Within DFT-PBEsol, GaSb3As4 [P-3m1] is found to have a bulk modulus of 68 GPa.

Within DFT-HSE06, AgLaTiO4 [P4/nmm] is found to have a volume of 13.8 Å³/atom. Experimentally, AgLaTiO4 (P4/nmm) has a volume of 13.31 Å³/atom (diffraction).